Calculated properties

PbRbBr2I in No. 123
functional: PBE+SOC
volume: 45.6 Å³/atom

CrMoC2 in No. 164
functional: PBE
computed band gap: 0.00 eV

rock-salt InSe in Fm-3m
functional: PBE
formation energy: -0.43 eV/atom
measured: InSe (phase not stated): formation enthalpy = -118 kJ/mol (298.15 K)

hcp Ni in P63/mmc
functional: PW91
density of states within about 0.2 eV of the Fermi level: 2.043 states/eV per atom
spin polarisation near the Fermi level: -83.92 %
largest spin moment on one atom: 0.657 μB
measured: Ni (Fm-3m): ordered moment = 0.62 μB (for Ni, neutron scattering)

rock-salt ZrN in No. 225, ε_biax = -1.2% in the (001) plane
functional: r2SCAN
computed band gap: 0.00 eV
measured: unstrained ZrN (NaCl type, Fm-3m): band gap = 0 eV (a metal, no gap)

Pt2LiS3 in No. 166
functional: PET-OMAD-S (machine-learned potential)
shear modulus (Hill average): 12.55 GPa
Young's modulus (Hill average): 34.35 GPa
elastic constant C11: 102.1 GPa
elastic constant C12: 39.30 GPa
elastic constant C13: 26.77 GPa
elastic constant C33: 43.24 GPa

NbFeS4 in No. 187, (0001) plane strained biaxially by +4.5%, remaining dimensions unchanged
functional: vdW-DF2
density of states within about 0.2 eV of the Fermi level: 0.807 states/eV per atom
spin polarisation near the Fermi level: -25.72 %
largest spin moment on one atom: 1.841 μB

AlN
functional: HSEsol
computed smallest direct gap: 5.508 eV
measured: band gap = 6.2 eV (2H, 300 K)

rock-salt LaSe in Fm-3m
functional: PBE
density of states within about 0.2 eV of the Fermi level: 0.640 states/eV per atom
mean Fermi velocity: 6.451 10⁵ m/s
shear modulus (Hill average): 31.58 GPa
Young's modulus (Hill average): 82.21 GPa
elastic constant C11: 169.2 GPa
elastic constant C12: 19.00 GPa

Cu2CdSnTe4 in I-42m, +2.4% biaxial strain in the (001) plane, other dimensions held
functional: PBEsol
energy relative to the unstrained cell: 10.58 meV/atom
mean in-plane stress, positive in tension: 2.375 GPa

Bi2Te3, two-dimensional structure
functional: HSE06
electron affinity: 4.39 eV

SnGeO2 in No. 99
functional: LDA
volume: 14.6 Å³/atom

brownmillerite AlCoCa2O5
functional: PBE+U
computed gap between filled and empty bands at the mesh's k-points, which can be wider than the band gap (0 if under 0.1 eV): 0.84 eV

TiAl2BaO6 in No. 123
functional: SCAN
remark: doubtful: it includes the strain energy of another functional's geometry
formation energy: -2.88 eV/atom

NbTaCr2N2 in P4mm
functional: PBE
remark: doubtful
formation energy: -0.78 eV/atom

AlH3 in R-3c
functional: PBE
computed smallest direct gap: 2.227 eV
measured: optical gap = 3.72 eV (powder, UV-vis diffuse reflectance absorption edge)

NbCrMo in P3m1, on the lattice of NbWMo
functional: PBE
density of states within about 0.2 eV of the Fermi level: 0.652 states/eV per atom
mean Fermi velocity: 5.886 10⁵ m/s

SnMnCu2 in No. 63, ε_biax = -2.25% in the (100) plane
functional: PBEsol
volume: 14.0 Å³/atom
measured: unstrained SnMnCu2 (Fm-3m): volume = 14.72 Å³/atom (diffraction)

Hf2GeO6 in No. 71
functional: PBE
mean electron effective mass: 0.53 m_e

W4Se3Te5 in No. 156
functional: PBE
remark: doubtful: it includes the strain energy of another functional's geometry
formation energy: -0.18 eV/atom

Mo3CrO12 in No. 6
functional: r2SCAN+rVV10
formation energy: -1.94 eV/atom

SnSi3O8 in No. 10, +1.5% [001] uniaxial strain
functional: PBEsol+D3(BJ)
hole mass (harmonic mean over directions): 1.391 m_e

LaScAl2O6 in I-42m, at 1.5 GPa
functional: HSE06+D3(BJ)
computed band gap: 4.66 eV

Ga2Al2SbPAs2 in Aem2, -1.5% biaxial strain in the (010) plane
functional: r2SCAN
hole mass (harmonic mean over directions): 0.206 m_e
energy relative to the unstrained cell: 5.352 meV/atom
mean in-plane stress, positive in tension: -2.421 GPa